DFT results

Q: What does DFT (r2SCAN) give for Al4AsP3 (Pm-3m, no. 221)?
A: The alloy formation enthalpy from the Fm-3m parent compounds AlAs and AlP is 14.19 meV per atom.

Q: What does DFT-PBEsol give for a neutral O vacancy in Ba2CrNbO6 (Fm-3m) (40-atom cell, from the pure elements) (remark: not the ground state)?
A: The E_f is 5.4 eV.

Task: estimate the DFT (r2SCAN) result for the (100) surface plane of AlIn4PAs4 (I-4m2, no. 119) (thickness t = 6.3 Å).
Answer: surface energy σ 0.7 J m⁻²

Q: What does DFT (r2SCAN) give for SnSrBaO4 (Cmc21, no. 36)?
A: The alloy formation enthalpy from the Cmce parent compounds Sr2SnO4 and Ba2SnO4 is 15.78 meV per atom.

Task: estimate the GFN1-xTB (tight binding) result for Al6NP3As2 (Pm, no. 6).
Answer: shear modulus (VRH average) 32.83 GPa, isotropic Young's modulus in the Voigt–Reuss–Hill (VRH) scheme 85.15 GPa, maximum zone-centre vibrational frequency of the computational cell 467.2 1/cm, Poisson's ratio (Voigt–Reuss–Hill average) 0.297, empirically estimated Vickers hardness 4.957 GPa and polycrystalline longitudinal elastic wave velocity vl 6.235 km/s

Q: What does optPBE-vdW give for Ba3Zn4Si4 (Immm)?
A: The average DOS within approximately ±0.4 eV of the Fermi level is 0.338 states/eV per atom.

Task: estimate the hybrid DFT (HSE06) result for neutral C_{i} in Ga4Zn3AuY2 (P-4m2, no. 115) (30 atoms per supercell, pure elements as reference) (remark: doubtful: it includes the strain energy of another functional's geometry).
Answer: E_f 2.7 eV

Q: What does r2SCAN-L give for neutral O_{i} in α-UH2O4 (calculated in a cell of 56 atoms)?
A: The calculated largest energy gap near the Fermi level is 1.644 eV and the calculated electronic gap between occupied and empty levels is 1.644 eV.

Q: What does vdW-DF2 give for the (11-20) surface plane of Al3InP2Sb2 (R3m, no. 160) (thickness t = 6.3 Å) (remark: doubtful: it includes the strain energy of another functional's geometry)?
A: The surface energy σ is 0.6 J m⁻².

Q: What does N12-SX give for the (100) surface plane of Ag2TeI4 (I4/m, no. 87) (thickness t = 8.0 Å)?
A: The calculated minimum direct band gap is 2.249 eV.

Task: estimate the DFT (r2SCAN) result for the (100) surface of AgCuAl2S4 (I-42m) (13.3 Å film).
Answer: surface energy σ 1.2 J m⁻²

Q: What does hybrid DFT (HSE06) give for Lu_{La} in CuIr4La2P3 (P-4m2, no. 115) (1/6 substitution)?
A: The average DOS within approximately ±0.4 eV of the Fermi level is 0.238 states/eV per atom.

Task: estimate the TM result for neutral In_{Mg} in InTi4MgC2 (P-6m2, no. 187) (32 atoms per supercell, pure elements as reference) (remark: doubtful: it includes the strain energy of another functional's geometry).
Answer: E_f -1.1 eV

Task: estimate the hybrid DFT (HSE06) result for Co_{Rh} in Al4RhYGe2 (R-3m, no. 166) (1/4 substitution).
Answer: ΔE_sub 2.2 eV

Q: What does hybrid DFT (HSE06) give for Cu2InSn (Pmc21)?
A: The calculated energy band gap is 0.0 eV.

In the lab, AlCo2Ta (Fm-3m) shows an ordered moment of 0.75 μB (for Co).
Q: What does r2SCAN+SOC give for Heusler AlCo2Ta?
A: The average DOS within approximately ±0.4 eV of the Fermi level is 0.225 states/eV per atom, the maximum local spin moment is 1.145 μB and the maximum absolute site-resolved orbital moment m_orb is 0.045 μB.